{"formula": "MoMnO₄", "sg": "Cmcm, #63", "xc": "DFT (r2SCAN)", "volume per atom [A^3/atom]": 14, "experimental value": "MoMnO4 (C2/m): volume 14.23 Å³/atom (diffraction)"}
{"formula": "Ga₃Ir₂Ta₁₀", "sg": "Pnnm, #58", "xc": "DFT (r2SCAN)", "calculated bandgap [eV]": 0.0}
{"formula": "GaZnMgS₃Cl(010) slab", "sg": "Pc, #7", "xc": "DFT (r2SCAN)", "surface energy σ [J m-2]": 0.5}
{"formula": "AlInSb₂(001) slab", "sg": "P4̄m2, #115", "xc": "r2SCAN+rVV10", "surface energy σ [J m-2]": 0.8}
{"formula": "orthorhombic YLaO₃(011) slab", "xc": "DFT (r2SCAN)", "surface energy σ [J m-2]": 1.3}
{"formula": "InCuTeS(111̄) slab", "sg": "Cc, #9", "xc": "r2SCAN+rVV10", "surface energy σ [J m-2]": 0.6}
{"formula": "AgCo₄Sb₁₂", "sg": "Im3̄, #204", "xc": "DFT-LDA", "magnetic moment per atom [μ_B/atom]": 0.0}
{"formula": "Nb₂Hf₃Sb₃", "sg": "P4/mmm, #123", "xc": "DFT (r2SCAN)", "volume per atom [A^3/atom]": 22}